Calculated properties

crystal  space group  case  method  remark  result  experiment
Co3 Si1 Tb2  P63/mmc, No. 194  -  DFT-PBE  -  average volume per atom 15 Å^3/atom  -
ordered Ga0.5Al0.5N  P4/mmm, No. 123  -  DFT-PBE  -  lowest Γ-point phonon frequency excluding acoustic modes (imaginary reported as negative) 215.5 1/cm; one-third of the trace of the high-frequency dielectric tensor 6.638  Ga0.5Al0.5N (alloy, P63mc): electronic permittivity = 4.4 (film, in the basal plane, infrared ellipsometry)
ordered Hf0.4Zr0.6C  R-3m, No. 166  -1.5% axial strain along [1-100] at fixed cross-section  PET-OMAD-S (machine-learned potential)  -  E_strained − E_unstrained 3.664 meV atom⁻¹; σ (uniaxial, tension positive) -6.325 GPa  -
ordered Sc0.5In0.5N  R-3m, No. 166  -  DFT-PBE  -  calculated minimum direct energy gap 1.393 eV  -
La1 Na1 O6 Zr2  Pmma, No. 51  +2.4% equibiaxial strain in (010)  DFT-PBE  -  average volume per atom 14 Å^3/atom  -
TlBiS2  R-3m  -  DFT-PBE  -  average volume per atom 28 Å^3/atom  volume = 26.59 Å³/atom (295 K, diffraction)
Au3 Co3 In1 Sn1  Pmm2, No. 25  -  DFT (LDA)  -  magnetization M 0.5 μB per atom  -
Ge2SSe  R-3m  -  PW91  -  E_form -0.3 eV atom⁻¹  -
zinc blende GaAs  -  P = 3 GPa  GW (G₀W₀@PBE)  -  calculated band gap Eg 1.6 eV  GaAs (cubic, F-43m) at ambient pressure: band gap = 1.4 eV (298 K)
Al1 As1 Ga2 P2  P3m1, No. 156  -  PET-OMat-S (machine-learned potential)  -  G_VRH 45.08 GPa; Hill Young's modulus EH 111.8 GPa; stiffness matrix element C11 139.2 GPa; stiffness matrix element C12 41.67 GPa; stiffness matrix element C13 33.27 GPa; stiffness matrix element C33 149.9 GPa  -
ordered Hf0.5Ti0.5O2  P21, No. 4  -1.6% equibiaxial strain in (001)  DFT-PBEsol  -  average volume per atom 10 Å^3/atom  -
Ba2 Ga1 O6 P1  Pmm2, No. 25  -  PET-OMAD-S (machine-learned potential)  -  average volume per atom 13 Å^3/atom  -
orthorhombic PtSi  -  (001) biaxial strain, ε∥ = +2%, ε⊥ = 0  DFT-PBEsol  -  mean nearest-neighbor separation 2.430 angstrom; distance from platinum to the closest atom in its first coordination shell 2.430 angstrom; first-shell Pt bond distance (max.) 2.935 angstrom  -
ZnZrO3  R3c  -  DFT-PBE  -  CBM effective mass 0.48 m_e  -
Ga1 In1 Se1 Te1  Ima2, No. 46  -1% equibiaxial strain in (001)  DFT-PBEsol  -  E_strained − E_unstrained 1.217 meV atom⁻¹; average of the two in-plane principal stresses (tension taken as positive) -0.691 GPa  -
Al2SeS  Pmn21  -1% uniaxial strain along [001]  DFT-PBE  -  average volume per atom 25 Å^3/atom  -
zinc blende GeC  F-43m, No. 216  +2% equibiaxial strain in (001)  revPBE+D3(BJ)  -  average volume per atom 12 Å^3/atom  -
Au1 Pd1 Sn8  C222, No. 21  +2% equibiaxial strain in (001)  DFT-PBEsol  doubtful  E_strained − E_unstrained 6.209 meV atom⁻¹  -
As1 Ga3 N1 P1  P3m1, No. 156  -  revTPSS  -  electronic density of states near the Fermi level (within about 0.2 eV) 0.089 states/eV per atom  -
Co  Fm-3m, No. 225  nonmagnetic calculation  DFT (LDA)  -  average volume per atom 10 Å^3/atom  Co (Fm-3m): volume = 11.17 Å³/atom (diffraction)
ordered W0.75Mo0.25O3  P4/mmm, No. 123  -1% equibiaxial strain in (001)  DFT-PBEsol  -  E_strained − E_unstrained 6.686 meV atom⁻¹; average of the two in-plane principal stresses (tension taken as positive) -7.193 GPa  -
Al1 C2 Ga1 W4  P-6m2, No. 187  -1% [0001] uniaxial strain  SCAN  -  electronic density of states near the Fermi level (within about 0.2 eV) 0.485 states/eV per atom  -
Ag1 Co1 Ru2  Pmmm, No. 47  -  DFT-PBEsol  -  calculated band gap Eg 0.0 eV  -
LaTi2BiO6  R32  -  DFT-PBEsol  -  average volume per atom 12 Å^3/atom  -
ordered Ge0.75Si0.25  P-6m2, No. 187  +2% axial strain along [0001] at fixed cross-section  DFT (r2SCAN)  -  E_strained − E_unstrained 4.766 meV atom⁻¹; σ (uniaxial, tension positive) 3.620 GPa  -
Ca2 Mg1 Sn2 Sr1  Pmn21, No. 31  -  PBE0  doubtful: the step to a band edge, which was taken from another method's bands, may not hold here  calculated band gap Eg 0.8 eV  -
ordered Ge2.5Si0.5N4  F-43m, No. 216  (111) biaxial strain, ε∥ = +3%, ε⊥ = 0  DFT-PBE  -  calculated band gap Eg 1.4 eV  -
Hf2 O8 Si1 Sn1  Pm, No. 6  -  PET-OMat-S (machine-learned potential)  without LO-TO splitting  top zone-centre optical mode 840 1/cm  -
As1 O4 V1  Cmcm, No. 63  -  DFT-PBE  -  E_form -1.6 eV atom⁻¹  -
Cd2SeTe  P3m1  -0.5% biaxial strain in the (11-20) plane  DFT (r2SCAN)  -  calculated band gap Eg 0.8 eV  -
Cu1 O4 Sn2 Zn1  P4mm, No. 99  -  DFT (LDA)  -  electronic density of states near the Fermi level (within about 0.2 eV) 0.231 states/eV per atom  -
Zn3S2Se  I-4m2  -0.5% biaxial strain in the (001) plane  DFT-PBEsol  -  hole effective mass (harmonic mean over directions) 0.315 m_e; E_strained − E_unstrained 0.401 meV atom⁻¹; average of the two in-plane principal stresses (tension taken as positive) -0.432 GPa  -